Computed values

BiCuSe2 [P3m1] | r²SCAN+rVV10 | volume 24.1 Å³/atom
Ba2Y2CuPtO8 [Pnma] | r²SCAN+U | volume 13.9 Å³/atom [measured: volume 13.83 Å³/atom (diffraction)]
PdTl [P213] | r2SCAN meta-GGA | volume 19.5 Å³/atom
NiAl2O3(O2) [C2/c] | r²SCAN+U | volume 8.8 Å³/atom
Cu5MnSe5 [I-4m2] | r²SCAN+rVV10 | volume 18.5 Å³/atom
stannite Ag2ZnSnS4 | r2SCAN meta-GGA | volume 22.9 Å³/atom
Ca(ClO4)2 [P-3] | r2SCAN meta-GGA | volume 15.9 Å³/atom [measured: Ca(ClO4)2 (Pbca): volume 13.46 Å³/atom (295 K, diffraction)]
InAlN2 [Pna21] | r2SCAN meta-GGA | volume 12.7 Å³/atom
chalcopyrite ZnGeSb2 | r²SCAN+rVV10 | volume 28.1 Å³/atom
Mg3RuO5 [P21/m] | r2SCAN meta-GGA | volume 9.8 Å³/atom
BaBiMnFeO5 [P4/nmm] | r2SCAN meta-GGA | volume 13.5 Å³/atom
Co7Fe2Si3O16 [R3m] | r2SCAN meta-GGA | volume 9.8 Å³/atom